Simulation summary

- CuBa2O2I [I4/mmm]: r²SCAN+rVV10 volume per atom 23.4 Å^3/atom; vs expt.: CuBa2O2I (P21/m): volume 28.10 Å³/atom (diffraction)